V6O13 in C2/m, -1.5% biaxial strain in the (001) plane
functional: PBE
remark: doubtful
energy difference ΔE with respect to the unstrained lattice: 6.144 meV/atom

SiS2 in P21/c, +1.5% biaxial strain in the (100) plane
functional: PBE+D3(BJ)
mean atomic volume: 22.9 Å3/atom
experiment: unstrained SiS2 (I-42d): volume 21.34 Å³/atom (diffraction)

W3TaCN3 in P3m1, #156
functional: PET-MAD-S 1.6 (machine-learned potential)
frequency of the lowest Γ-point optical mode (negative values denote imaginary frequencies): 65.77 cm^-1

W2SeTe3, sheet, +3% uniaxial strain in its plane, at right angles to a shortest lattice vector
functional: rev-vdW-DF2
remark: doubtful
EA: 3.69 eV

cubic WO3, uniaxial strain ∥ [110]: -1%
functional: r2SCAN
mean atomic volume: 13.8 Å3/atom
experiment: unstrained WO3 (P21/c): volume 13.24 Å³/atom (diffraction)

AlSc2InN4 in P-4m2, #115
functional: PBEsol
remark: without LO-TO splitting
top zone-centre optical mode: 669 cm^-1

Bi2Cd2S4IBr in Cm, #8, +1.2% biaxial strain parallel to (001)
functional: r2SCAN
CBM effective mass: 0.35 m_e

Hg8S3Se3Te2 in P3m1, #156
functional: LDA
remark: without LO-TO splitting
top zone-centre optical mode: 267 cm^-1

Sn8S3Se3Te2 in Pm, +3% uniaxial strain along [100], other dimensions held
functional: rev-vdW-DF2
calculated bandgap: 0.44 eV

TiTaO4 in Cmmm, -1% uniaxial strain along [010]
functional: CHGNet 0.3.0 (machine-learned potential)
mean atomic volume: 11.4 Å3/atom

PdCo2V in R-3m, #166
functional: PBE
maximum local spin moment: 0.890 Bohr magnetons

L11 CuPt in R-3m
functional: PBE
mean density of states in a window of roughly ±0.2 eV centred on E_F: 0.434 states/eV per atom
⟨v_F⟩: 7.293 10⁵ m/s

Mg3PAs in Cmme, #67, uniaxial strain ∥ [001]: +2.4%
functional: PBEsol
calculated bandgap: 0.35 eV

TaTi2Co6 in C222
functional: r2SCAN
density: 9.254 g/cm3
average distance from each atom to its closest neighbor: 2.443 Å
a: 4.405 Å
cell parameter along the b axis: 7.982 Å
unit-cell parameter c: 6.434 Å
average distance from the Co site to the atoms in its nearest-neighbour shell: 2.673 Å

Ni2PdPtSi4 in Pm, #6, under biaxial strain of +2.4% in the (010) plane, other dimensions fixed
functional: MACE-MPA-0 (machine-learned potential)
energy difference ΔE with respect to the unstrained lattice: 16.20 meV/atom
mean in-plane stress σ_∥ (positive = tensile): 7.512 GPa

Pb3Ga in P6_3/mmc, #194, +1% biaxial strain parallel to (0001)
functional: MACE-MPA-0 (machine-learned potential)
mean atomic volume: 29.3 Å3/atom

ordered NbAs0.5P0.5 in Imm2, #44, under biaxial strain of +1.6% in the (001) plane, other dimensions fixed
functional: WC
remark: doubtful
mean density of states in a window of roughly ±0.2 eV centred on E_F: 0.177 states/eV per atom
⟨v_F⟩: 3.111 10⁵ m/s

In2BSb3 in P-3m1, #164, +1% biaxial strain parallel to (11-20)
functional: r2SCAN
a: 3.485 Å
unit-cell parameter c: 14.14 Å
density: 6.817 g/cm3
average distance from each atom to its closest neighbor: 2.896 Å
smallest first-neighbour distance of indium: 3.354 Å
maximum distance from In to its first-shell neighbors: 3.583 Å

GaInLu3N5 in R3m, #160, constrained to the Sc3InGaN5 lattice
functional: HSE03
calculated bandgap: 1.79 eV

MnFe2Pd9 in P4/mmm
functional: PBE
mean atomic volume: 14.8 Å3/atom

ScGaO3 in R3c, #161
functional: LDA
E_form: -2.99 eV/atom

L10 GaTi, -1.2% biaxial strain parallel to (001)
functional: PBEsol
mean atomic volume: 14.9 Å3/atom

2H-SiC in P6_3mc, #186, -1.2% biaxial strain parallel to (10-10)
functional: AM05
orientationally averaged effective hole mass (harmonic average): 0.787 m_e
energy difference ΔE with respect to the unstrained lattice: 5.224 meV/atom
mean in-plane stress σ_∥ (positive = tensile): -6.804 GPa
experiment: unstrained SiC (4H, P63mc): hole mass 1 m_e (density-of-states)

ordered Cd0.25Hg0.75Br2 in P-42m, #111
functional: PBE+D3(BJ)
E_form: -0.72 eV/atom

FeCo in Imma, #74
functional: RPBE
magnetization M: 2.07 Bohr magnetons per atom
experiment: FeCo (ordered CsCl type, Pm-3m): saturation moment per atom 2.5 μB (298 K, atomically ordered, approximate value)

TaHfC2 in R-3m, #166
functional: LAK
mean density of states in a window of roughly ±0.2 eV centred on E_F: 0.249 states/eV per atom
⟨v_F⟩: 8.391 10⁵ m/s

GaScCu2O4 in P-3m1, #164
functional: PBE
bulk modulus K: 138 GPa

PbNbBa2O6 in P4/mmm, #123, constrained to the Sr2NbPbO6 lattice
functional: vdW-DF-C09
mean density of states in a window of roughly ±0.2 eV centred on E_F: 0.083 states/eV per atom

NiCoSi4 in P4/mmm, #123
functional: PBEsol
mean atomic volume: 12.6 Å3/atom

Ti2CSi in Pmmn, #59, at 3 GPa
functional: AM05
mean density of states in a window of roughly ±0.2 eV centred on E_F: 0.377 states/eV per atom

LaCuAl3 in I4mm
functional: AM05
mean atomic volume: 19.2 Å3/atom

Zn3STe2 in C222, #21, +1.2% biaxial strain parallel to (001)
functional: PBE
mean atomic volume: 27.0 Å3/atom